DFT (PBEsol) predicts that a two-dimensional (2D) nanosheet of hafnium niobium sulfide HfNbS<sub>4</sub> (-2% biaxial strain in its plane) has a vacuum work function of 5.53 eV.
DFT (PBEsol) gives a two-dimensional (2D) nanosheet of hafnium(IV) sulfide (+0.75% uniaxial strain in its plane, at right angles to a shortest lattice vector) a mean nearest-neighbour distance of 2.533 Å, a distance between the outermost atomic planes of 2.891 Å, a shortest Hf–neighbor distance in the first coordination shell of 2.533 Å, a maximum first-shell bond length around hafnium of 2.539 Å and an in-plane transverse strain of -0.134 %.
DFT (PBEsol) predicts that Ga<sub>3</sub>AlP<sub>3</sub>As in Cm (-3% uniaxial strain along [010]) has a maximum first-shell bond length around gallium of 2.439 Å and a mean lateral strain ε<sub>lat</sub> of 0.703 %.
MEAM (force field) gives 14H-carborundum a mean atomic volume of 10.4 A^3/atom. As measured, it has a volume of 10.35 Å³/atom (diffraction).
HSE06@PBE predicts that Ga<sub>2</sub>AlNP<sub>2</sub> in Imm2 (at 20 GPa) has a computed band gap of 1.39 eV.
DFT-LDA predicts that the palladium nickel silicide PdNi<sub>3</sub>Si<sub>4</sub> in Pm (+2% biaxial strain in the (001) plane) has a computed band gap of 0.00 eV.
DFT (PBEsol) predicts that the barium lead titanium oxide BaPbTi<sub>2</sub>O<sub>6</sub> in Pmm2 has a density of 7.037 g/cm³, a mean nearest-neighbour distance of 2.043 Å, a unit cell dimension a of 3.933 Å, a lattice parameter b of 7.850 Å, a lattice parameter c of 4.099 Å and a mean distance d<sub>avg</sub> of the 6 nearest atoms from the Ti site of 2.002 Å.
Stillinger-Weber (force field) predicts that a sheet of W3Se5S (+0.5% biaxial strain in its plane) has a strain energy of 0.729 meV per atom and an average in-plane stress σ<sub>2D</sub> (+ tensile, − compressive) of 0.754 N/m.
DFT (PBE) gives GaIn2PAs2 in I-4m2 a mean atomic volume of 26.6 A^3/atom.
DFT (r2SCAN) gives Mn2Fe2Ta2O9 in P-3c1 a maximum local spin moment of 4.480 Bohr magnetons.
GLLB-SC predicts that InGaSSe in P3m1 (+3% biaxial strain in the (0001) plane) has an effective mass of electrons of 0.12 mₑ.
GFN1-xTB (tight binding) predicts that WSSe in P-6m2 (P-6m2 order with 5% unlike pairs) has an energy per atom referenced to the P-6m2-ordered phase with 30% unlike pairs of 10.71 meV per atom.
DFT (r2SCAN) gives As<sub>2</sub>S<sub>2</sub>Te in I4<sub>1</sub>md (on the lattice of Ga2S2Te) an average DOS within approximately ±0.2 eV of the Fermi level of 0.361 states/eV per atom.
PET-OMAD-S (machine-learned potential) predicts that the iridium nickel silicide IrNiSi<sub>2</sub> in Pmm2 has a mean atomic volume of 12.4 A^3/atom.
DFT (PBEsol) predicts that the Cu-Co compound CuCo in R-3m (remark: doubtful) has a net spin moment of 0.76 μB per atom.
DFT (PBE) gives the hafnium zirconium carbide Hf<sub>2</sub>ZrC<sub>3</sub> in I4/mmm (remark: doubtful: it includes the strain energy of another functional's geometry) an enthalpy of formation of -0.96 eV atom⁻¹.
PBE+D3(BJ) gives In<sub>5</sub>Ga<sub>3</sub>Te<sub>3</sub>Se<sub>5</sub> in Cm (-3% uniaxial strain along [010], other dimensions held) an effective mass of electrons of 0.07 mₑ.
DFT (PBE) predicts that the scandium gallium aluminum nitride ScGa<sub>2</sub>Al<sub>2</sub>N<sub>5</sub> in R3m has a direction-averaged hole mass m<sub>h</sub> (harmonic mean) of 0.704 mₑ.
revPBE+D3(BJ) predicts that Ge<sub>2</sub>SiC in P-4m2 (-1% biaxial strain in the (001) plane) has a mean atomic volume of 16.0 A^3/atom.
DFT-LDA gives KInP<sub>2</sub>S<sub>7</sub> in C2 (-2.25% biaxial strain in the (001) plane) a direction-averaged hole mass m<sub>h</sub> (harmonic mean) of 0.749 mₑ.
DFT (PBEsol) predicts that epsilon-titanium(II) hydride in I4/mmm (-1% biaxial strain in the (110) plane) has a wavenumber of the lowest-lying optical phonon at the Brillouin zone centre (negative if imaginary) of 1146 cm-1.
PBE0@PBE gives GeSi<sub>2</sub> in Imma a computed band gap of 1.62 eV.
DFT (PBE) gives AlB2-type tungsten diboride a mean atomic volume of 8.9 A^3/atom. In experiments on WB2 (P6/mmm), the volume is 8.03 Å³/atom (diffraction).
PET-OMat-S (machine-learned potential) predicts that the cerium iron cobalt germanide CeFeCoGe<sub>2</sub> in I-4m2 has a mean atomic volume of 16.5 A^3/atom.
PW91 gives aluminium antimonide in Pmmn an average DOS within approximately ±0.4 eV of the Fermi level of 0.481 states/eV per atom.
DFT (r2SCAN) predicts that the hafnium titanium silicide HfTiSi<sub>4</sub> in F222 has a computed band gap of 0.00 eV.
rigid-ion Morse (force field) gives Sn<sub>2</sub>GeSiO<sub>8</sub> in Pm (-3% biaxial strain in the (001) plane) a mean atomic volume of 10.0 A^3/atom.
DFT (PBE) gives GeHf<sub>3</sub>O<sub>8</sub> in C2 a mean distance d<sub>avg</sub> of the 4 nearest atoms from the Hf site of 1.947 Å.
PET-MAD-S 1.6 (machine-learned potential) predicts that a two-dimensional (2D) nanosheet of titanium disulphide has an in-plane ⟨Y<sub>2D</sub>⟩ of 70.63 N/m.
DFT (PBEsol) predicts that the lithium copper bromide LiCuBr<sub>2</sub> in Pmn2<sub>1</sub> (on the lattice of LiCuCl2) has a mean nearest-neighbour distance of 2.382 Å and a mean distance d<sub>avg</sub> of the 4 nearest atoms from the Br site of 2.482 Å.
GW (G₀W₀@PBE) predicts that InGa<sub>2</sub>BN<sub>4</sub> in P3m1 has a computed minimum direct energy gap of 1.716 eV.
DFT (PBEsol) gives Al2AsGaInP2Sb in Pm (shear strain of +1.5% between the [001] and [010] directions) a strain energy of 0.474 meV per atom and a shear stress σ<sub>s</sub> of 0.419 GPa.